Calculated properties

According to vdW-DF3-opt1, 2H-NbSe₂ (P6₃/mmc, No. 194) has a volume per atom of 21.7 Å³/atom. Experiment gives NbSe2 (P63/mmc) a volume of 21.44 Å³/atom (diffraction).
According to r2SCAN+SOC, HfTiW₂Si₄ (Pmmm, No. 47) has a volume per atom of 15.0 Å³/atom.
At the r2SCAN+D3(BJ) level, C₇H₇NO₂Se₄ (P2₁/c, No. 14) shows a volume per atom of 12.7 Å³/atom.
At the r2SCAN level, Pb₂BeSTe₂ (I4/mmm, No. 139) (at 4.5 GPa) shows a volume per atom of 27.2 Å³/atom.